compound, symmetry, case, method, remark, result, measured
HfZrO3Te, -, "freestanding sheet, +2% uniaxial strain along a shortest lattice vector", HSE06@PBE, -, computed band-gap energy 1.14 eV, -
wurtzite LiF, -, -1% biaxial strain in the (0001) plane, PET-OMAD-S (machine-learned potential), -, energy difference ΔE with respect to the unstrained lattice 0.565 meV per atom; average of the two in-plane principal stresses (tension taken as positive) -0.945 GPa, -
GaAsSe2Te, -, "sheet, on the lattice of ScAsSe2Te", hybrid DFT (HSE06), -, computed lowest direct bandgap 1.562 eV, -
wurtzite LiCl, -, +1.6% uniaxial strain along [0001], DFT-PBE, -, static dielectric constant κ 4.8, unstrained LiCl (Fm-3m): static permittivity 11.1
Ge2Sn, P3m1, -1.5% biaxial strain in the (0001) plane, PET-MAD-S 1.6 (machine-learned potential), -, atomic volume 26.5 Å³/atom, -
SrTiSi2, Pmc2_1, -, DFT-PBEsol, -, lattice parameter along the a axis 3.668 Å; length of lattice vector b 6.677 Å; unit-cell parameter c 7.116 Å; density ρ 3.652 g/cm³; ⟨d_NN⟩ 2.620 Å; shortest bond length from Si to its first coordination sphere 2.421 Å, -
Hf2Ti2NbN5, Cm, -1% uniaxial strain along [001], DFT-PBEsol, -, distance from N to its farthest first-shell neighbor 2.276 Å; average strain perpendicular to the loading direction 0.226 %, -
Rh3MnO6, Cmmm, -, PBE+U, -, formation enthalpy -1.37 eV atom⁻¹, -
TaNb4N5, P-6m2, -1.2% biaxial strain in the (11-20) plane, DFT-PBEsol, -, atomic volume 10.5 Å³/atom, -
CuP2, P2_1/c, -, DFT-PBEsol, doubtful, static dielectric constant κ 17.7, -
rock-salt KCl, Fm-3m, -, DFT-PBEsol, -, compression modulus 19 GPa, bulk modulus 17.4 GPa (ultrasonic)
Ag2PbO2, C2/c, -, SevenNet-l3i5 (machine-learned potential), -, atomic volume 18.7 Å³/atom, volume 17.30 Å³/atom (diffraction)